Computed values

As measured, LiMgPO4 (Pnma) has a volume of 10.05 Å³/atom (diffraction). DFT (r2SCAN) predicts that LiMgPO4 [Cmcm] has an atomic volume of 9.7 Å^3/atom.